Computed values

* Co1 Fe1 Ni2 (space group Pmm2, orthorhombic): EAM (force field) volume per atom 11 Å^3/atom
* Nb2O5 (space group Pmmn): MACE-MPA-0 (machine-learned potential) volume per atom 15 Å^3/atom; vs observed: Nb2O5 (C2/c): volume 11.91 Å³/atom (diffraction)